Calculated properties

Ti$_{2}$ZrHf$_{3}$N$_{6}$ [P-1], under biaxial strain of -0.8% in the (001) plane / LDA / DOS near E$_{F}$ (about ±0.4 eV): 0.360 states/eV per atom
δ-MoN [P63mc], +1.5% uniaxial strain along [0001] / PET-MAD-S 1.6 (machine-learned potential) / energy relative to the unstrained structure: 2.642 meV atom⁻¹ / uniaxial stress (tension positive): 5.833 GPa
NbTa [R-3m] / PBE / formation energy from the elements: 0.3 eV per atom
Al$_{5}$P$_{4}$Bi [I-4] / PBEsol / calculated lowest direct band-gap energy E$_{dir}$: 1.359 eV
Gd$_{2}$SiWO$_{8}$ [I-4] / PBEsol / crystal density: 7.634 g/cm^3 / mean nearest-neighbour distance: 1.835 Å / unit-cell edge length a: 5.078 Å / c-axis lattice parameter: 11.04 Å / mean W-site bond distance (CN = 4): 1.803 Å
K2SrC2O6 [R-3m] / MACE-MPA-0 (machine-learned potential) / compression modulus: 40 GPa
InZn$_{2}$N [Cmcm] / revPBE / mean atomic volume: 17 A^3/atom
SrPSe$_{3}$ [P2$_{1}$/c], under biaxial strain of +0.75% in the (001) plane / PBE / energy relative to the unstrained structure: 0.164 meV atom⁻¹ / mean in-plane stress (negative in compression): 0.264 GPa
SrMg2N2 [P-3m1], -2.4% biaxial strain in the (0001) plane / MACE-MPA-0+D3(BJ) (machine-learned potential) / mean atomic volume: 14 A^3/atom
L12 Ga$_{3}$Sc [Pm-3m] / PBEsol / DOS near E$_{F}$ (about ±0.2 eV): 0.432 states/eV per atom / G$_{VRH}$: 44.22 GPa / VRH Young's modulus: 112.8 GPa / elastic stiffness constant C$_{11}$: 147.6 GPa / elastic stiffness constant C$_{12}$: 51.47 GPa / elastic stiffness constant C$_{44}$: 41.83 GPa
VSnSe$_{4}$ [Pc] / PBEsol / formation energy from the elements: -0.4 eV per atom
Tl$_{3}$AsS$_{3}$ [R3m], P = 1 GPa / PBE / effective mass of electrons: 0.37 mₑ
Nb$_{2}$Pd$_{3}$Se$_{8}$ [Pbam], P = 1.5 GPa / PBEsol (remark: doubtful) / harmonic average of the effective mass of holes over crystal directions: 0.629 mₑ
ZnCd$_{7}$S$_{8}$ [P3m1], under biaxial strain of -0.8% in the (11-20) plane / HSE06@PBE / calculated lowest direct band-gap energy E$_{dir}$: 2.189 eV
spinel CdAl2O4 [Fd-3m] / PBEsol / crystal density: 5.175 g/cm^3 / mean nearest-neighbour distance: 1.968 Å / unit-cell edge length a: 8.394 Å / shortest interatomic distance involving Cd: 2.111 Å
W$_{6}$BaO$_{18}$ [P6mm] / PBEsol / unit-cell edge length a: 7.416 Å / c-axis lattice parameter: 7.622 Å / crystal density: 6.991 g/cm^3 / mean nearest-neighbour distance: 1.943 Å / d$_{min}$(O–first shell): 1.881 Å / longest center-to-vertex distance in the O coordination polyhedron: 1.929 Å
In$_{2}$SeS, atomically thin sheet / PBE / formation energy from the elements: -0.5 eV per atom
Fe$_{3}$Pt [P4/mmm] / PW91 / calculated electronic band gap: 0.0 eV
Sb2AlFeO6 [Pmm2] / LAK (remark: not the ground state; doubtful: it includes the strain energy of another functional's geometry) / formation energy from the elements: -1.9 eV per atom
Tl4Ga4S3Se5 [P3m1], -2% biaxial strain in the (0001) plane / LDA / calculated electronic band gap: 0.1 eV
In$_{2}$PAs [R3m] / r2SCAN (remark: doubtful: it includes the strain energy of another functional's geometry) / formation energy from the elements: -0.4 eV per atom
Co$_{3}$NiSi$_{8}$ [Cmmm] / PBE / DOS near E$_{F}$ (about ±0.4 eV): 0.262 states/eV per atom
InGaAl2As2Sb2 [C2] / PW91 (remark: doubtful: it includes the strain energy of another functional's geometry) / ΔE vs. Fmm2 order: -0.577 meV atom⁻¹
BAl$_{3}$As$_{4}$ [Amm2], +3% equibiaxial strain in (100), other strain components zero / HSE06@PBE / calculated electronic band gap: 0.9 eV
Ca2TiSnO6 [Pmm2] / r2SCAN (remark: without LO-TO splitting) / maximum zone-center phonon frequency (no LO-TO splitting): 804 cm-1
NbTiSi$_{2}$ [Pmmm], ε_[010] = -3%, uniaxial / LDA (remark: without LO-TO splitting) / maximum zone-center phonon frequency (no LO-TO splitting): 412 cm-1
MgFBr [P63/mmc], +1.2% uniaxial strain along [1-100] / HSE06 / calculated electronic band gap: 5.2 eV
LaMg$_{2}$Te$_{3}$F [P-6m2] / PBEsol / compression modulus: 60 GPa
AlZrCSi [R3m] / PBE / mean atomic volume: 15 A^3/atom
Au3Pd5Sn8 [Pm], on the lattice of Au3Cu5Sn8 / PBEsol / mean nearest-neighbour distance: 2.643 Å / mean Pd-site bond distance (CN = 8): 2.692 Å
VO$_{2}$ [I4$_{1}$/amd] / MACE-MPA-0 (machine-learned potential) / mean atomic volume: 12 A^3/atom; vs lab value: VO2 (P21/c): volume 9.79 Å³/atom (diffraction)
Mo$_{2}$WTaSe$_{8}$ [P3m1] / r2SCAN / calculated electronic band gap: 0.0 eV